[revPBE] PtCu3 (P2/m, no. 10): density of states N(E) averaged over approximately E_F ± 0.2 eV = 0.393 states/eV per atom, average band velocity magnitude at E_F = 6.343 10⁵ m/s
[PET-MAD-S 1.6 (machine-learned potential)] ordered Hf0.5Zr0.5N (R3m, no. 160): heat of formation = -1.66 eV per atom
[GGA-PBEsol] KNiF3 (I4/mcm, no. 140) (remark: not the ground state): crystallographic density D_x = 4.012 g/cc, nearest-neighbor distance averaged over all atoms = 2.162 angstrom, lattice parameter a = 5.658 angstrom, lattice parameter c = 8.004 angstrom, avg. NN distance at the Ni site (6 neighbors) = 2.001 angstrom [experiment: KNiF3 (perovskite, Pm-3m): density = 3.978 g/cm³ (298 K, X-ray density, X-ray powder diffraction)]
[PET-MAD-S 1.6 (machine-learned potential)] ordered Hf0.5Ti0.5N (P-6m2, no. 187): Voigt–Reuss–Hill shear modulus = 188.9 GPa, Young's modulus E in the Hill approximation = 446.8 GPa, c11 = 511.7 GPa, c12 = 104.0 GPa, c13 = 76.31 GPa, c33 = 574.5 GPa
[LAK] SrCaScReO6 (F-43m, no. 216): magnetic moment per atom = 0.00 μB/atom
[GGA-PBEsol] ordered Ge0.5Si2.5N4 (Pm, no. 6), +0.8% (001) biaxial strain: lattice parameter a = 7.739 angstrom, lattice constant b = 2.963 angstrom, lattice parameter c = 7.681 angstrom, crystallographic density D_x = 3.544 g/cc, nearest-neighbor distance averaged over all atoms = 1.745 angstrom, shortest Si–X distance (X in the first shell) = 1.721 angstrom
[PET-OMAD-S (machine-learned potential)] Ga4Al4NP7 (Cm, no. 8): Voigt–Reuss–Hill shear modulus = 45.28 GPa, Young's modulus E in the Hill approximation = 115.5 GPa, Poisson's ratio (Hill) = 0.276, Vickers hardness (empirical model) = 6.837 GPa, polycrystalline longitudinal sound velocity = 6.573 km s⁻¹, polycrystalline shear wave velocity = 3.659 km s⁻¹
[PET-OMat-S (machine-learned potential)] ordered Hf0.2Zr0.4Ti0.4N (Immm, no. 71), +0.5% (001) biaxial strain: average volume per atom = 11.2 Å³/atom
[GGA-PBE] TiO2-II: heat of formation = -3.04 eV per atom [experiment: TiO2 (tetragonal (γ)): formation enthalpy = -3.26 eV/atom (298 K)]
[GGA-PBE] Ti3Pd4NiSi8 (Pm), -1.5% uniaxial strain along [100]: density of states N(E) averaged over approximately E_F ± 0.4 eV = 0.434 states/eV per atom, strain energy = 1.552 meV atom⁻¹, longitudinal stress in uniaxial tension (+) or compression (−) = -2.227 GPa
[GGA-PBEsol] IrMoO5 (Amm2), -1.6% biaxial strain in the (001) plane: longest O bond length in the first coordination shell = 2.076 angstrom, perpendicular strain ε_⊥ along the (001) normal = 0.734 %
[GGA-PBEsol] CsInO2 (P63/mmc, no. 194): lowest zone-center optical phonon frequency (negative if imaginary) = 45.84 cm^-1, direction-averaged optical dielectric constant = 4.681, mean long-wavelength refractive index = 2.163, birefringence n_∥ − n_⊥ relative to the optic axis = -0.072
[PET-OMat-S (machine-learned potential)] WTi2ZrN4 (P2/m, no. 10): Voigt–Reuss–Hill shear modulus = 126.5 GPa, Young's modulus E in the Hill approximation = 329.1 GPa
[GGA-PBEsol] half-Heusler TaFeSb (F-43m): lowest zone-center optical phonon frequency (negative if imaginary) = 184.6 cm^-1, direction-averaged optical dielectric constant = 20.99, mean long-wavelength refractive index = 4.582, birefringence n_∥ − n_⊥ relative to the optic axis = 0.000
[GGA-PBE] RuNiSi2 (P4/mmm), at 3 GPa: average volume per atom = 11.9 Å³/atom
[r2SCAN+D4] In2Ga2SSe3 (P3m1), +0.5% uniaxial strain along [1-100]: calculated band gap = 0.91 eV
[r²SCAN] hexagonal NbB2: lowest zone-center optical phonon frequency (negative if imaginary) = 427.4 cm^-1
[GGA-PBEsol] AgIn (C2/m, no. 12): density of states N(E) averaged over approximately E_F ± 0.2 eV = 0.318 states/eV per atom, average band velocity magnitude at E_F = 12.13 10⁵ m/s
[LDA+SOC] ZrTe2 (P-3m1): density of states N(E) averaged over approximately E_F ± 0.2 eV = 0.367 states/eV per atom, average band velocity magnitude at E_F = 4.930 10⁵ m/s
[GW (G0W0 from PBE)] ordered InOCl0.5Br0.5 (Pmm2, no. 25): calculated band gap = 3.63 eV
[GGA-PBEsol] InGaO3 (R32, no. 155), -1% (0001) biaxial strain: average volume per atom = 11.1 Å³/atom [experiment: unstrained InGaO3 (P63/mmc): volume = 11.42 Å³/atom (diffraction)]
[DFT-LDA] TiSi2O6 (C2, no. 5), +0.75% (001) biaxial strain: average volume per atom = 13.4 Å³/atom
[GGA-PBE] ordered In0.5Al0.5YN2 (P-4m2, no. 115), +1% [100] uniaxial strain, lateral dimensions fixed: strain energy = 0.872 meV atom⁻¹, longitudinal stress in uniaxial tension (+) or compression (−) = 1.985 GPa
[PBE+D3(BJ)] ordered In0.25Ga0.75S (P3m1, no. 156): electron effective mass m* = 0.18 m0
[GGA-PBE] VO2 (I4/m, no. 87) (remark: doubtful: differences from other cells or methods may come from unequal k-meshes, smearings or other settings): spin polarization near E_F = 94.45 %
[PET-OMat-S (machine-learned potential)] AuGaAlP3 (P3m1) (remark: without LO-TO splitting): top zone-centre optical mode = 427 cm^-1
[r2SCAN+D3(BJ)] Bi2S3 (R-3m): lowest zone-center optical phonon frequency (negative if imaginary) = 41.32 cm^-1
[r²SCAN] Ba2AgSb (Fm-3m), +1% biaxial strain in the (110) plane: lowest zone-center optical phonon frequency (negative if imaginary) = 53.26 cm^-1
[GGA-PBEsol] RhCu (P63/mmc, no. 194), lattice parameters set to CoCu values: magnetic moment per atom = 0.00 μB/atom
[GGA-PBE] HfTiO4 (Cmmm) (remark: without LO-TO splitting): top zone-centre optical mode = 777 cm^-1
[GGA-PBEsol] cubic Rb2SiF6, under uniaxial strain of -0.5% in the [001] direction: average volume per atom = 16.5 Å³/atom
[GGA-PBEsol] Sr3ZnHF7 (Amm2): calculated smallest direct gap = 2.824 eV